Computed values

Ag₃GeS₄ (space group No. 31), -1% uniaxial strain along [001] / r2SCAN / longest distance from Ge to its first shell of neighbours: 2.236 Å / mean transverse strain: 0.384 %
C₆H₅N₃OS (space group No. 4) / r2SCAN+D3(BJ) (remark: doubtful: two programs disagree under rVV10) / lattice constant b: 3.721 Å
fluorite-type In₂Au, +1.5% biaxial strain in the (110) plane / PET-MAD-S 1.6 (machine-learned potential) / volume: 24 Å³/atom; vs experiment: unstrained In2Au (Fm-3m): volume = 22.91 Å³/atom (diffraction)
PdTeO3 (space group P21/m), -1% biaxial strain in the (001) plane / evGW0@PBEsol / computed smallest direct gap: 1.792 eV / median energy of the optical transitions: 6.371 eV
theta-manganese mononitride / MACE-MPA-0 (machine-learned potential) / volume: 9 Å³/atom
MoNbZr₂S₈ (space group No. 44) / r2SCAN+D3(BJ) / computed band gap: 0.0 eV
Pt3AgRu4 (space group P2/m) / PBEsol / mean distance from the Ru site to its 12 nearest neighbours: 2.702 Å
VBBiO (space group No. 129) / MS2 / net magnetic moment: 0.5 μB/atom
ordered Y₄FeIn₀.₅Ga₂.₅ (space group No. 139) / PBEsol / elastic constant C13: 58.83 GPa / elastic constant C33: 88.95 GPa / elastic constant C44: 44.25 GPa / largest spin moment on one atom: 1.747 μB / Poisson's ratio (Hill average): 0.290 / longitudinal speed of sound in a polycrystal: 4.342 km/s
PbCu₈Ca₄GeAs₆ (space group No. 121) / vdW-DF / computed band gap: 0.0 eV
GaInS₃ (space group No. 169) / r2SCAN / mean electron effective mass: 0.25 m_e
CdIr₃La₂Si₄ (space group No. 115), at 1.5 GPa / r2SCAN / lattice constant a: 4.267 Å / lattice constant c: 10.09 Å / density: 9.759 g/cm³ / mean distance to the nearest neighbour: 2.602 Å / mean distance from the Cd site to its 4 nearest neighbours: 2.591 Å
zirconium monosulfide (ZrS) (space group No. 129), -1.5% biaxial strain in the (110) plane / GFN1-xTB (tight binding) / volume: 20 Å³/atom; vs experiment: unstrained ZrS (P4/nmm): volume = 19.88 Å³/atom (diffraction)
RuCuAl4 (space group C2/m) / r2SCAN / volume: 14 Å³/atom
NiF3 (space group Pm-3m), on the lattice of TiF3 / r2SCAN / transverse speed of sound in a polycrystal: 3.517 km/s / elastic Debye temperature: 460.9 K
InRh₆Ir (space group No. 123), +1.5% uniaxial strain along [001] / r2SCAN / reflectance at 589 nm: 77.04 % / refractive index at 589 nm: 2.506 / extinction coefficient at 589 nm: 5.601 / refractive index at 193 nm: 0.930 / extinction coefficient at 193 nm: 1.924